Computed values

At the DFT-PBE level, CuWO4 (#2) (+1% uniaxial strain along [010]) shows a highest spin magnetic moment among all atomic sites of 0.610 Bohr magnetons, an energy relative to the unstrained structure of 0.453 meV/atom and a σ_uniaxial (tensile > 0) of 1.366 GPa. When unstrained CuWO4 (P-1) is measured, the ordered moment is 0.67 μB (for Cu).
According to PBE+U, AgFeMo2O8 (#13) has a highest spin magnetic moment among all atomic sites of 4.300 Bohr magnetons.
According to DFT-r2SCAN, FeAs2O6 (#53) has a highest spin magnetic moment among all atomic sites of 3.670 Bohr magnetons.
According to PBE+U, Ag2CrNiO4 (#15) has a highest spin magnetic moment among all atomic sites of 2.900 Bohr magnetons.
According to DFT-r2SCAN, BaVSi3O9 (#9) has a highest spin magnetic moment among all atomic sites of 0.990 Bohr magnetons.
At the DFT-PBEsol level, MnNi2 (#139) (remark: not the ground state; doubtful) shows a highest spin magnetic moment among all atomic sites of 0.568 Bohr magnetons.
According to PBE+U, CaNiC2O6 (#148) has a highest spin magnetic moment among all atomic sites of 1.810 Bohr magnetons.
At the mBJ level, NiZrO3 (#161) shows a highest spin magnetic moment among all atomic sites of 1.761 Bohr magnetons.